{"compound": "orthorhombic PdNi", "space_group": "Pmmn, No. 59", "method": "EAM (force field)", "volume per atom [Å3/atom]": 13.1}
{"compound": "orthorhombic HfIrSi₂", "space_group": "Pmn2₁, No. 31", "method": "PBE", "volume per atom [Å3/atom]": 15.4}
{"compound": "wolframite InTaO₄", "measured": "volume = 11.98 Å³/atom (diffraction)", "method": "PBE", "volume per atom [Å3/atom]": 12.5}
{"compound": "FePtNi2", "space_group": "Pmmm", "method": "EAM (force field)", "volume per atom [Å3/atom]": 11.5}
{"compound": "natroxalate (NaCO₂)", "measured": "volume = 11.92 Å³/atom (295 K, diffraction)", "method": "PBEsol", "volume per atom [Å3/atom]": 11.9}
{"compound": "monoclinic Na₂ZnSnO₄", "space_group": "C2/m, No. 12", "method": "PBEsol", "volume per atom [Å3/atom]": 11.4}
{"compound": "orthorhombic Co₂ZrSi₂", "space_group": "Fmmm, No. 69", "method": "PBE", "volume per atom [Å3/atom]": 13.5}
{"compound": "trigonal TaNbCN", "space_group": "P3m1, No. 156", "method": "PET-OMAD-S (machine-learned potential)", "volume per atom [Å3/atom]": 10.7}
{"compound": "monoclinic GeSi₂C₂Sn", "space_group": "Cm, No. 8", "method": "PBEsol", "volume per atom [Å3/atom]": 15.0}
{"compound": "Ga4Sb2AsP", "space_group": "P-42m", "method": "LDA", "volume per atom [Å3/atom]": 24.2}
{"compound": "monoclinic FeRu₂Co₃Ni₆", "space_group": "Cm, No. 8", "method": "PBEsol", "volume per atom [Å3/atom]": 11.0}
{"compound": "monoclinic LiCo₂GaO₄", "space_group": "C2/m, No. 12", "method": "PBEsol", "volume per atom [Å3/atom]": 9.4}
{"compound": "Cu2TlSe2", "space_group": "I4/mmm", "method": "PET-MAD-S 1.6 (machine-learned potential)", "volume per atom [Å3/atom]": 21.2}
{"compound": "cubic TiNiSi", "space_group": "F4̄3m, No. 216", "measured": "TiNiSi (Pnma): volume = 13.19 Å³/atom (diffraction)", "method": "LDA", "volume per atom [Å3/atom]": 13.6}
{"compound": "hexagonal Al₃Si", "space_group": "P6₃/mmc, No. 194", "method": "PBE+D3(BJ)", "volume per atom [Å3/atom]": 15.3}
{"compound": "hexagonal CdS", "space_group": "P6₃/mmc, No. 194", "measured": "CdS (F-43m): volume = 24.81 Å³/atom (diffraction)", "method": "PBE", "volume per atom [Å3/atom]": 21.2}
{"compound": "LaPt2GeSi", "space_group": "P4/nmm", "method": "PBE", "volume per atom [Å3/atom]": 19.1}
{"compound": "PbAlGeH", "space_group": "P3m1", "method": "PBEsol", "remark": "doubtful: two programs disagree under PBEsol", "volume per atom [Å3/atom]": 18.4}
{"compound": "monoclinic Bi₅SbTe₉", "space_group": "Cm, No. 8", "method": "r2SCAN+D3(BJ)", "volume per atom [Å3/atom]": 34.6}
{"compound": "tetragonal CsLiBr₂", "space_group": "P4/nmm, No. 129", "method": "PBEsol", "volume per atom [Å3/atom]": 32.1}
{"compound": "Cd4TeSe3", "space_group": "P-43m", "method": "PET-MAD-S 1.6+D3(BJ) (machine-learned potential)", "volume per atom [Å3/atom]": 29.9}
{"compound": "orthorhombic In₂SeS", "space_group": "Pmn2₁, No. 31", "method": "PBEsol", "volume per atom [Å3/atom]": 24.4}
{"compound": "cubic SrSnO₃", "measured": "SrSnO3 (Pnma): volume = 13.07 Å³/atom (diffraction)", "method": "RPBE+D3", "volume per atom [Å3/atom]": 14.1}
{"compound": "triclinic NbWMo₂O₈", "space_group": "P1, No. 1", "method": "LDA", "volume per atom [Å3/atom]": 11.0}